{"formula": "MgLaAgSi2", "sg": "I-4m2", "xc": "DFT-r2SCAN", "ΔH_f [eV per atom]": -0.51}
{"formula": "ordered InAs₀.₆Sb₀.₄", "sg": "C2/m, monoclinic", "xc": "MACE-MPA-0 (machine-learned potential)", "incompressibility [GPa]": 53}
{"formula": "AlSc₆N₇", "sg": "R3̄m, rhombohedral", "case": "Ge_N (site 1 of 4), 14.3% Ge", "xc": "DFT-HSE06", "calculated ε(lowest unoccupied) − ε(highest occupied) [eV]": 0.000}
{"formula": "SnSb₂Te₄", "sg": "R3̄m, rhombohedral", "case": "Hg_Sb, 1 in 8", "xc": "vdW-DF-C09", "remark": "doubtful: it includes the strain energy of another functional's geometry", "substitution energy E_sub [eV]": 0.06}
{"formula": "Cr₂Ag₂SiS₆", "sg": "C2/m, monoclinic", "case": "P_S (3-fold site), 1 in 18", "xc": "SCAN+rVV10", "remark": "not the ground state; doubtful: it includes the strain energy of another functional's geometry", "substitution energy E_sub [eV]": 1.92}
{"formula": "ordered Hg₀.₅Zn₀.₅S₀.₂₅Te₀.₇₅", "sg": "Cm, monoclinic", "case": "neutral Te_Hg (next to 2 S and 2 Te), 32-atom cell, from the pure elements", "xc": "BEEF-vdW", "remark": "doubtful: it includes the strain energy of another functional's geometry", "defect formation enthalpy ΔH_f [eV]": 1.08}
{"formula": "zinc-blende GaN", "sg": "F-43m", "case": "Ru substituting for Ga, 1 in 16", "xc": "DFT-HSE06", "remark": "doubtful: it includes the strain energy of another functional's geometry", "substitution energy E_sub [eV]": 4.63}
{"formula": "AcIrCoO6", "sg": "P312", "case": "neutral Ac interstitial, 27-atom cell", "xc": "DFT-PBEsol", "maximum host-atom displacement [angstrom]": 0.745}
{"formula": "MgCd5ZnTe7", "sg": "R3m", "case": "Cl substituting for Te (site 5 of 7), 1 in 21", "xc": "DFT-PBEsol", "substitution energy E_sub [eV]": 0.12}
{"formula": "MnP-type nickel monosilicide", "xc": "DFT-PBEsol", "volume per atom [Å3/atom]": 11.8, "experimental value": "volume = 12.15 Å³/atom (diffraction)"}
{"formula": "ordered Mg₂PdGa₀.₅Al₀.₅", "sg": "P6̄m2, hexagonal", "xc": "DFT-r2SCAN", "remark": "doubtful", "electronic density of states near the Fermi level (within about 0.4 eV) [states/eV per atom]": 0.262}
{"formula": "Pb4CdS5", "sg": "Immm", "xc": "rev-vdW-DF2", "remark": "doubtful: it includes the strain energy of another functional's geometry", "ΔH_f [eV per atom]": -0.69}